Calculated properties

Crystal  Symmetry  experiment  Theory  Result
Cs2SiP2  Ibam  -  DD-r2SCANH with spin-orbit coupling  excess of the least direct gap over the band gap by DD-r2SCANH 0.27 eV
NaBaLuF6  P1  -  DFT (r2SCAN)  density 4.64 g/cm³; cohesive energy 5.33 eV/atom
InCl  Cmcm  InCl (P213): volume 29.56 Å³/atom (diffraction)  vdW-DF-cx  volume 28.0 Å³ per atom
BiGeNbO6  P312  -  hybrid DFT (HSE06)  calculated band gap 3.09 eV
LiMg3In2  P4/mmm  -  phonons alone in PBEsol, at 300 K  mean free path of electrons at 300 K 14.8 nm
CsKMg2F6  P4/mmm  -  DFT (r2SCAN)  volume 13.7 Å³ per atom
TlLaCd3Se5  P3m1  -  DFT (r2SCAN)  electronic permittivity by r2SCAN 6.97
GaHf2GeTe2  P-4m2  -  DFT (PBEsol)  resistivity at 300 K of a square wire 8 nm wide 43.5 μΩ cm
Nb2VRu3  Pmma  -  r2SCAN+rVV10  formation energy -0.27 eV per atom
3R-GaSe  -  -  r2SCAN+D4  magnetic moment 0.00 μB per atom
As8O11  P1  -  G0W0@r2SCAN  calculated band gap by G0W0 to which the spectrum is moved 4.52 eV; calculated band gap by G0W0 4.52 eV
NaCuCO3  Pnma  -  r2SCAN+rVV10  volume 11.3 Å³ per atom